Task: estimate the DFT-r2SCAN result for MoFe<sub>4</sub>Ir<sub>7</sub> (R3m).
Answer: ΔH<sub>f</sub> -0.1 eV per atom

Task: estimate the DFT-r2SCAN result for NbBe<sub>12</sub> (Cmcm).
Answer: total magnetic moment per atom 0.0 Bohr magnetons per atom

Task: estimate the DFT-r2SCAN result for Hf<sub>5</sub>MnSb<sub>3</sub> (P6<sub>3</sub>/mcm).
Answer: highest magnetic moment on any atom 2.65 μB, μ_0M_s 0.11 T, spin polarization ratio at the Fermi energy (absolute value) 14 % and E(lowest non-FM order) − E(FM) 32 meV per magnetic atom

Task: estimate the r2SCAN+rVV10 result for FeScSe<sub>3</sub> (C2/m) (remark: the magnetic order is undecided).
Answer: total magnetic moment per atom 0.0 Bohr magnetons per atom

Task: estimate the DFT-r2SCAN result for IrAg (R-3m).
Answer: computed E<sub>g</sub> 0.0 eV

Task: estimate the DFT-r2SCAN result for Li<sub>4</sub>Ca<sub>2</sub>MgSi<sub>2</sub>N<sub>6</sub>(20-1) (C2/m).
Answer: ionization energy 3.6 eV

Task: estimate the r2SCAN+U result for MgMnScO<sub>4</sub> (C2/c).
Answer: total magnetic moment per atom 0.0 Bohr magnetons per atom

Q: What does DFT-r2SCAN give for CaPd<sub>3</sub> (P6<sub>3</sub>/mmc)?
A: The relative excess of the density of states just below the Fermi level over that just above is 51 % and the DOS on the side of E<sub>F</sub> with fewer states is 0.43 per eV per atom.

Task: estimate the DFT-r2SCAN result for FeIn<sub>4</sub>Si<sub>5</sub> (P3m1).
Answer: electronic DOS g(E<sub>F</sub>) 0.20 per eV per atom

Q: What does DFT-HSE06 give for Cs<sub>2</sub>Fe<sub>2</sub>HfO<sub>3</sub>(PO<sub>4</sub>)<sub>2</sub> (R32)?
A: The volume per atom is 17 Å³/atom.

Q: What does r2SCAN+rVV10 give for In<sub>12</sub>P<sub>10</sub>S<sub>3</sub>(10-11) (R3)?
A: The surface formation energy is 0.8 J/m^2.

Q: What does DFT-r2SCAN give for Sc<sub>6</sub>Ge (Amm2)?
A: The ΔH<sub>f</sub> is -0.1 eV per atom.

Task: estimate the DFT-HSE06 result for cubic calcium hexafluorozirconate.
Answer: computed minimum vertical gap between the valence and conduction bands 9.26 eV

Task: estimate the r2SCAN+rVV10 result for Cu<sub>4</sub>Bi<sub>2</sub>O (I4/mmm).
Answer: density ρ 10.27 g/cm³, ΔE vs. competing phases 301 meV per atom, cohesive energy per atom 3.52 eV per atom and electronic DOS g(E<sub>F</sub>) 0.34 per eV per atom

Q: What does RPBE give for beta-boron oxide (compare: structure)?
A: The GGA-RPBE atomic volume is 7.85 Å³/atom and the ΔE<sub>f</sub> (RPBE) is -2.164 eV per atom.
In the lab, B2O3 (P3121) shows a volume of 9.05 Å³/atom (diffraction). In the lab, B2O3 (phase not stated) shows a formation enthalpy of -1272.8 kJ/mol (298 K).

Task: estimate the r2SCAN+rVV10 result for Cu<sub>5</sub>InSe<sub>4</sub> (P2<sub>1</sub>).
Answer: total magnetic moment per atom 0.0 Bohr magnetons per atom

Task: estimate the r2SCAN+rVV10 result for BaGe2 (P-3m1).
Answer: total magnetic moment per atom 0.0 Bohr magnetons per atom

Q: What does r2SCAN+U give for SrFeSi<sub>2</sub>O<sub>6</sub> (I4/m)?
A: The density ρ is 3.59 g/cm³ and the ΔE vs. competing phases is 39 meV per atom.

Q: What does DFT-r2SCAN give for Zn2Au2O3 (I41/amd)?
A: The ΔH<sub>f</sub> is -0.8 eV per atom.

Q: What does DFT-r2SCAN give for rhodium(III) sulfide(0001) (R-3)?
A: The surface formation energy is 0.8 J/m^2.

Task: estimate the DFT-r2SCAN result for GaAs<sub>3</sub>Se<sub>2</sub> (Pm).
Answer: ΔH<sub>f</sub> -0.1 eV per atom

Task: estimate the r2SCAN, harmonic result for LiMg<sub>2</sub>Si<sub>4</sub>N<sub>7</sub> (P2<sub>1</sub>).
Answer: lowest Γ-point optical phonon frequency (r2SCAN, negative if imaginary) 183 cm^-1, highest zone-centre mode frequency from r²SCAN, neglecting LO–TO splitting 1054 cm^-1, minimum r2SCAN phonon frequency at cell-doubling zone-boundary points (negative if imaginary) 95 cm^-1, frequency of the most unstable phonon mode from r2SCAN (negative, or 0 if all modes are stable) 0 cm^-1, max. phonon freq. (r2SCAN) 1125 cm^-1 and mean phonon wavenumber at the r²SCAN level 550 cm^-1

Task: estimate the DFT-r2SCAN result for Mg2GeO4 (Imma).
Answer: shear modulus μ 83.6 GPa and modulus of elasticity in tension 214 GPa
As measured, Mg2GeO4 (spinel, Fd-3m) has a shear modulus of 110 GPa (single crystal, 298 K).

Q: What does DFT-r2SCAN give for CoNiAs (Amm2)?
A: The incompressibility is 156 GPa.